Simulation summary

At the HSE06+D3 level, ordered P2Se1.5S1.5 (space group P2_1, no. 4) shows a volume of 25.5 Å^3/atom. According to PET-OMat-S (machine-learned potential), Nb4NiPdS8 (space group P-1, no. 2) has a volume of 17.2 Å^3/atom. At the r²SCAN level, Sr2SH2 (space group P-3m1, no. 164) shows a volume of 21.2 Å^3/atom. At the PET-OMat-S (machine-learned potential) level, β-antimony dioxide shows a volume of 13.4 Å^3/atom. In experiments on SbO2 (C2/c), the volume is 12.66 Å³/atom (diffraction). At the BEEF-vdW level, AlSI (space group Pmn2_1, no. 31) shows a volume of 32.7 Å^3/atom. At the PET-MAD-S 1.6 (machine-learned potential) level, ScZr2Zn6 (space group P6/mmm) shows a volume of 17.0 Å^3/atom. According to EAM (force field), Ni6Co5Pt (space group Pm, no. 6) has a volume of 11.2 Å^3/atom. According to r²SCAN+SOC, Ba3Pd4Zn4 (space group I-43m) has a volume of 23.4 Å^3/atom.